## bunsenite (NiO)
r2SCAN+U, at 300 K with vibrations results
volume: 9.3 Å³ per atom
expt.: volume = 9.11 Å³/atom (diffraction)

## beta-Na2S2 (P63/mmc)
vdW-DF2 results
lattice constant a: 4.509 Å
lattice constant c: 10.451 Å
expt.: a = 4.494, c = 10.228 Å (X-ray rotation and powder photographs)

## spinel HgIn2S4, r2SCAN-optimized structure
B3LYP results
calculated band gap: 1.61 eV
expt.: band gap = 1.64 eV (300 K, optical transmission)

## tetragonal Na3SbS4 (P-421c)
GGA-PBEsol results
energy of formation: -0.78 eV per atom

## CuAu-type NbIr
optB86b-vdW results
volume: 15.8 Å³ per atom
expt.: volume = 15.67 Å³/atom (diffraction)

## Cu12Sb4S13 tetrahedrite
r2SCANh results
lattice constant a: 10.324 Å
expt.: a = 10.34 Å (tetrahedrite)

## Heusler Ru2TiSi
r2SCAN0 results
volume: 12.9 Å³ per atom

## pyrite FeS2
PET-MAD, Reuss's bound at 300 K, on a structure that the potential relaxed and DFT didn't results
bulk modulus: 150 GPa
expt.: bulk modulus = 142.7 GPa (pyrite, single crystal, 298 K, adiabatic)